Formula  Space group  Functional  Cell volume per atom [Å³/atom]  expt.
D022 Pt3V  I4/mmm  HSE06 hybrid DFT  15  volume 14.36 Å³/atom (diffraction)